r²SCAN gives RuBiO4 in C2/c a largest atomic moment of 1.35 μB, a magnetisation of 0.00 T and a lead of parallel spins over the best other order of -176 meV per magnetic atom.

r2SCAN+rVV10 gives cubic gallium antimonide a density of 5.59 g/cm³, an energy above competing phases of -206 meV/atom and a cohesive energy of 3.12 eV/atom. Experimentally, it has a density of 5.619 g/cm³ (sphalerite) and a cohesive energy of 134 kcal/mol.

Boltzmann equation in the hybrid HSE06 predicts that Ta2HgO6 in Pbcn has a share of the lattice thermal conductivity that is tunnelling between modes at 300 K by the Boltzmann equation in HSE06 of 24.66 %, a ratio of the best direction's lattice thermal conductivity to the worst's at 300 K by the Boltzmann equation in HSE06 of 1.48, a lattice thermal conductivity in HSE06 at 300 K in the worst direction of 1.98 W/(m K), a mean width of the phonons, as a share of their frequency, at 300 K by the Boltzmann equation in HSE06 of 3.27 % and a mean lattice thermal conductivity at 300 K by the Boltzmann equation in HSE06 of 2.61 W/(m K).

r2SCAN+rVV10 predicts that Sb4AsTe7 in P-3m1 has a density of 6.40 g/cm³, an energy above competing phases of 47 meV/atom, a cohesive energy of 2.71 eV/atom and a states at Fermi level of 0.41 per eV per atom.

r²SCAN gives Lu11Ge10 in I4/mmm a volume of 21.4 Å³ per atom.

r²SCAN gives Pd3B in Pnma a product of λ and the phonons' mean square energy of 200 meV² and a logarithmic mean energy of the phonons that couple in r2SCAN of 17.4 meV.

rev-vdW-DF2 predicts that InSbSe in Pnma has a formation energy of -0.30 eV per atom.

Boltzmann equation in r2SCAN gives CuPt-ordered Ga2AsP in R3m a share of the lattice thermal conductivity that is tunnelling between modes at 300 K by the Boltzmann equation in r2SCAN of 0.22 %, a ratio of the best direction's lattice thermal conductivity to the worst's at 300 K by the Boltzmann equation in r2SCAN of 1.10, a lattice thermal conductivity in its worst direction at 300 K by the Boltzmann equation in r2SCAN of 39.36 W/(m K), a mean width of the phonons, as a share of their frequency, at 300 K by the Boltzmann equation in r2SCAN of 0.56 % and a mean lattice thermal conductivity in r2SCAN at 300 K of 42.0 W/(m K). In experiments on GaP0.5As0.5 (alloy, F-43m), the thermal conductivity is 0.14 W/(cm K), or 14 W/(m K) (polycrystal, 273 K, Te-, Se- or Si-doped, n = 2-4e18 cm-3).

Boltzmann equation in r2SCAN, with Hg's mass set to 112.4 predicts that HgCu2SiS4 in Pmn21 (temperature: 300, mass of: Hg, mass: 112.4) has a share of the lattice thermal conductivity that is tunnelling between modes at 300 K by the Boltzmann equation in r2SCAN, with one element's mass changed of 9.00 %, a share of the heat-carrying phonons' scattering that is by four-phonon collisions at 300 K by the Boltzmann equation in r2SCAN, with one element's mass changed of 25.0 %, a free path beyond which half of the heat is carried at 300 K by the Boltzmann equation in r2SCAN, with one element's mass changed of 85.8 nm, a lattice thermal conductivity along a at 300 K by the Boltzmann equation in r2SCAN, with one element's mass changed of 1.94 W/(m K), a lattice thermal conductivity along b at 300 K by the Boltzmann equation in r2SCAN, with one element's mass changed of 1.46 W/(m K) and a lattice thermal conductivity along c at 300 K by the Boltzmann equation in r2SCAN, with one element's mass changed of 1.90 W/(m K).

PBEsol, with HSE06's band energies gives LiAgGa2Te4 in I-4 an acoustic phonons' share of the electrons' resistance, to the nearest 5% of 5 %, a momentum relaxation time of electrons of 87 fs, an electron mobility from full matrix elements, along the best axis of 890 cm²/(V s), a size of the Seebeck coefficient with 10¹⁸ electrons per cm³, by that model of 240 μV/K, an electrons' density-of-states mass on HSE06's bands of 0.16 mₑ and an electron mobility in the basal plane, where the crystal is tetragonal, trigonal or hexagonal of 890 cm²/(V s).

HSE06 with spin-orbit coupling where it matters, over all directions predicts that delafossite silver gallium oxide in R-3m has a mean electron effective mass of 0.37 electron masses.

r²SCAN predicts that a (100) slab of PtSbSe in P213 has a work function of 4.87 eV.

HSE06 gives wurtzite cadmium oxide a lattice thermal conductivity along a at 300 K by the Boltzmann equation in HSE06 of 18.86 W/(m K), a lattice thermal conductivity along b at 300 K by the Boltzmann equation in HSE06 of 18.86 W/(m K), a lattice thermal conductivity along c at 300 K by the Boltzmann equation in HSE06 of 24.49 W/(m K), a free path beyond which half of the heat is carried at 300 K by the Boltzmann equation in HSE06 of 41.7 nm, a mean lattice thermal conductivity with one isotope of each element at 300 K by the Boltzmann equation in HSE06 of 21.65 W/(m K) and a share of the heat-carrying phonons' scattering that is by four-phonon collisions at 300 K by the Boltzmann equation in HSE06 of 13.7 %.

an optimally tuned hybrid with spin-orbit coupling predicts that InCdSbTe in R3m has a computed band gap of 0.60 eV.

HSE06 gives magnesium tantalate in P42/mnm a volume of 11.4 Å³ per atom. Measurements on it find a volume of 11.38 Å³/atom (diffraction).

anisotropic Eliashberg theory in r2SCAN predicts that AlHf3C in Cmcm has a superconducting temperature by anisotropic Eliashberg theory in r2SCAN of 0.2 K.